First-principles data

| crystal | symmetry | experiment | method | cell volume per atom [A^3/atom] |
|---|---|---|---|---|
| AlCsSiO4 | Pnc2 | AlCsSiO4 (Pna21): volume 16.22 Å³/atom (diffraction) | DFT-LDA | 15.3 |